Computed values

With r2SCAN, we obtain for La<sub>5</sub>Si<sub>4</sub> in P4<sub>1</sub>2<sub>1</sub>2 a volume of 28.4 Å³/atom. In experiments on La5Si4 (P41212), the volume is 27.78 Å³/atom (diffraction).

With r2SCAN, we obtain for Zr<sub>5</sub>Ga<sub>2</sub>Ge in I4/mcm an average net Bader charge per Zr atom of 1.04 e, an average net Bader charge per Ga atom of -1.62 e and an average net Bader charge per Ge atom of -1.97 e.

Calculations on SrMgAuZn<sub>2</sub> in Imm2 with r2SCAN yield an interband imaginary permittivity ε″ at 3 eV of 6.2 and an interband imaginary permittivity ε″ at 5 eV of 3.8.

Calculations on V<sub>2</sub>OF<sub>5</sub> in Pc with r2SCAN+U shifted to the HSE06 gap yield a refractive index n in the crystallographic c direction at λ = 589 nm of 1.71, a refractive index n along [010] at λ = 589 nm of 1.98 and a refractive index at 589 nm normal to the bc plane of 2.10.